Formula; Space group; Case; Functional; Result; observed
Si3C2Ge; #156; -; SCAN; density of states within about 0.4 eV of the Fermi energy 0.174 states/eV per atom; -
diantimony tritelluride (Sb2Te3); #166; biaxially strained by +1% in the (0001) plane; PBE+D3(BJ); volume per atom 31.7 Å³/atom; unstrained Sb2Te3 (R-3m): volume 31.97 Å³/atom (302 K, diffraction)
Sn2CuCo; #187; -3% strain along [11-20], no Poisson relaxation; GGA-PBE; "average distance from each atom to its closest neighbor 2.557 Å; d_min(Co–first shell) 2.466 Å; d_max from Co to its first coordination shell 2.630 Å"; -
La2Y2Lu2O9; P3m1; -2.4% uniaxial strain along [0001]; HSEsol; calculated direct gap Eg,dir 5.241 eV; -